r2SCAN+rVV10 gives Sn2TiS3Se3 (space group P3m1) (at 0.5 GPa) (remark: without LO-TO splitting) a highest Γ-point phonon frequency of 348 1/cm.

optB88-vdW gives Ti4S5Se3 (space group Pm) a N(E) within ~0.4 eV of E$_{F}$ of 0.307 states/eV per atom.

HSE06 gives C$_{4}$Si$_{3}$Zr (space group No. 160) a calculated minimum direct band gap of 1.721 eV.

vdW-DF-cx gives Al$_{4}$Ga$_{3}$Sr (space group No. 123) an atomic volume of 20.5 Å³ per atom.

PBEsol predicts that BaCaAg2Te2F2 (space group P4mm) has an atomic volume of 22.0 Å³ per atom.

r2SCAN+SOC predicts that B$_{2}$Ga$_{2}$InP$_{5}$ (space group No. 160) has an atomic volume of 17.7 Å³ per atom.

PBEsol predicts that L21 AlCo$_{2}$Cr has a N(E) within ~0.2 eV of E$_{F}$ of 0.988 states/eV per atom, an average Fermi velocity of 1.268 10⁵ m/s, a degree of spin polarisation around E$_{F}$ of 99.48 % and a highest spin moment of any atom of 1.461 Bohr magnetons.

r2SCAN gives cubic O$_{3}$Re (space group No. 221) (pressurized to 3 GPa) a N(E) within ~0.2 eV of E$_{F}$ of 0.206 states/eV per atom, an average Fermi velocity of 9.198 10⁵ m/s, a polarization-averaged intraband plasma energy of 5.936 eV and an orientationally averaged ρλ figure of merit of 12.82 10⁻¹⁶ Ω m². In the lab, O3Re (Pm-3m) at ambient pressure shows a plasma energy of 5.5 eV.

r2SCAN predicts that BNb$_{2}$Sb (space group No. 194) (lattice fixed to that of Nb$_{2}$BAs) has a N(E) within ~0.2 eV of E$_{F}$ of 0.300 states/eV per atom.

PET-OMAD-S (machine-learned potential) gives SeTeTi (space group No. 216) (remark: without LO-TO splitting) a highest Γ-point phonon frequency of 282 1/cm.

HSE06 predicts that Au$_{4}$Sc (space group No. 87) (remark: without LO-TO splitting) has a highest Γ-point phonon frequency of 216 1/cm.

PET-OMat-S (machine-learned potential) gives GeHf$_{2}$O$_{8}$Ti (space group No. 35) an atomic volume of 11.5 Å³ per atom.